LDA predicts that a Fe4 Ni5 Pd1(110) slab (Pmmm) (4.1 Å film) has a calculated band gap E_g of 0.00 eV.
LDA gives C8 Mg1 Sr3 (Cm) a calculated band gap E_g of 2.26 eV.
optPBE-vdW gives iron digermanide (P42/mnm) a calculated band gap E_g of 0.00 eV. When FeGe2 (I4/mcm) is measured, the band gap is 0 eV (metallic, no gap).
optB88-vdW gives La1 P1 Rh1 (I41md) a calculated band gap E_g of 0.00 eV. When it is measured, the band gap is 0 eV (a metal, no gap).
HSE06 gives a Mg1 Ni2 P2(100) slab (I4/mmm) (11.5 Å film) a calculated band gap E_g of 0.00 eV.
r2SCAN predicts that the (001) surface of Sc2Ge (P4/nmm) (14.8 Å film) has a calculated band gap E_g of 0.00 eV.
HISS gives a (110) film of Cd1 S2 Zn1 (about 10 Å thick ({21-30} on the underlying hexagonal axes), with Se for the outermost S) a calculated band gap E_g of 2.93 eV.
r2SCAN gives HfZrGa2 (I-4m2) a calculated band gap E_g of 0.00 eV.
HSE06 predicts that an As1 Hg1 P1(11-20) slab (R3m) (5.1 Å film) has a calculated band gap E_g of 1.03 eV.
r2SCAN+D3(BJ)-ATM predicts that a dititanium carbide(100) slab (Pnma) (19.8 Å film) has a calculated band gap E_g of 0.00 eV.
PBEsol gives a Cu2 Mg1 Pt1 Sc4(10-10) slab (R-3m) (4.0 Å film) a calculated band gap E_g of 0.00 eV.
PBEsol+SOC gives a (0001) film of Cr2 Mn1 (about 12 Å thick ({111} on the underlying cubic axes)) a calculated band gap E_g of 0.00 eV.
WC gives a Co2 Hf3 Si4(110) slab (C2/m) (14.2 Å film) a calculated band gap E_g of 0.00 eV.
r2SCAN+SOC gives CrSi (P4/nmm) a calculated band gap E_g of 0.00 eV. Experimentally, CrSi (P213) has a band gap of 0 eV (metallic, no gap).
r2SCAN gives a (010) film of Zr3Pt3ZnAl2 (about 12 Å thick ({10-10} on the underlying hexagonal axes)) a calculated band gap E_g of 0.00 eV.
HSEsol gives a S4 Se1 Sr5(100) slab (C2/m) (18.4 Å film) a calculated band gap E_g of 1.72 eV.